{"formula": "ThSi", "sg": "Cmcm", "case": "no spin", "xc": "DFT (r2SCAN)", "volume [Å3/atom]": 24.4, "measured": "ThSi (Pnma): volume = 24.08 Å³/atom (diffraction)"}